[r2SCAN] ordered NiGa0.5Al0.5 (space group Fm-3m): average volume per atom = 11.8 Å3/atom
[r²SCAN+D3(BJ)] β-trisilicon tetranitride (space group P63/m), (0001)-oriented surface, 5.8 Å film (remark: doubtful: it includes the strain energy of another functional's geometry): surface energy per unit area = 3.09 J/m² [observed: Si3N4 (phase not stated): mean surface energy 1.8 J/m² (powder, clean, not oxidised)]
[PET-MAD-S 1.6 (machine-learned potential)] β-molybdenum(IV) telluride (remark: doubtful: it includes the strain energy of another functional's geometry): formation energy per atom = -0.27 eV atom⁻¹ [observed: formation enthalpy -84 kJ/mol (powder, 298.15 K, quoted from O'Hare and Hope)]
[PBEsol] TiVN2 (space group P4/mmm): average volume per atom = 8.9 Å3/atom
[PBE] ordered W0.75Mo0.25N (space group Cm), point defect B_N (next to 6 W), 1 in 12: cell parameter a = 7.613 Å, b-axis length = 2.888 Å, c = 7.644 Å, ⟨dNN⟩ (dopant site, 6-fold coordination) = 2.213 Å, lattice volume change on a per-atom basis = 0.568 %
[PBE+D3] AlGaAsSb (space group P3m1), point defect Si_Ga, 1 in 9 (remark: doubtful: it includes the strain energy of another functional's geometry): substitution energy = 1.19 eV
[r2SCAN] ordered Hf0.8Zr0.2Se2 (space group C2/m): hole effective mass (harmonic mean over directions) = 0.541 m₀
[PBE+D3(BJ)] CdCl2 (cadmium dichloride) (space group R-3m), two-dimensional structure, 4 layers: cleavage energy = 0.20 J/m²
[MACE-MPA-0+D3(BJ) (machine-learned potential)] HfO2 (hafnium(IV) oxide) (space group P42/nmc), (100)-oriented surface, 7.1 Å film: surface energy per unit area = 1.39 J/m²
[PBEsol] In2NSb (space group R3m), (11-20)-oriented surface, 7.8 Å film: E_vac − EF = 4.21 eV
[SevenNet-l3i5 (machine-learned potential)] ordered Ga0.5In0.5Sb (space group P3m1), (11-20)-oriented surface, 9.1 Å film: surface energy per unit area = 0.30 J/m²
[rSCAN] antifluorite Mg2Ge (space group Fm-3m), (111) surface, 14.7 Å film: ionization potential = 3.40 eV
[WC] Nb4ZrHf3N8 (space group P-6m2), neutral point defect Va_N (next to 3 Hf and 3 Nb), 32-atom cell: density of states N(E) averaged over approximately EF ± 0.4 eV = 0.381 states/eV per atom
[SevenNet-0 (machine-learned potential)] HfZrSiGeO8 (space group I-4m2): average volume per atom = 11.6 Å3/atom
[PBE+D3(BJ)] Sc3NSe3 (space group P-62m): density of states N(E) averaged over approximately EF ± 0.4 eV = 0.090 states/eV per atom
[PBE] ordered Na0.5Li0.5Pt2 (space group F-43m), neutral point defect Pt_Li, 24-atom cell: density of states N(E) averaged over approximately EF ± 0.4 eV = 0.586 states/eV per atom
[PBEsol] GaN, (10-10) film, about 8 Å thick, with Sc for the outermost Ga: average nearest-neighbor distance = 1.946 Å, z_max − z_min of the atomic positions = 6.628 Å, first-neighbor distance from a substitutional site to the film's host atoms = 2.000 Å
[r2SCAN] Pd2CoFe (space group Pmmm), (110)-oriented surface, 8.8 Å film: E_vac − EF = 4.71 eV
[HSEsol] Mo2W2S7Te (space group Cm), neutral point defect Va_S (site 2 of 7), 24-atom cell: calculated width of the largest electronic gap close to EF = 0.434 eV, calculated occupied-unoccupied gap = 0.434 eV
[r2SCAN] CoMo2S4 (space group C2/m) (remark: doubtful: it includes the strain energy of another functional's geometry): formation energy per atom = -0.74 eV atom⁻¹
[LDA] BiSb5Te9 (space group Cm), two-dimensional structure, 2 layers: ionization potential = 4.89 eV
[r2SCAN] Al2InBSb4 (space group R3m), (11-20)-oriented surface, 6.3 Å film (remark: doubtful: it includes the strain energy of another functional's geometry): surface energy per unit area = 0.39 J/m²
[HSE06@PBE] BiSb3Se6 (space group Cm), two-dimensional structure, 1 layer: calculated minimum vertical band gap = 1.357 eV
[SevenNet-l3i5 (machine-learned potential)] GaIn5PSb4As (space group Cm): average volume per atom = 32.4 Å3/atom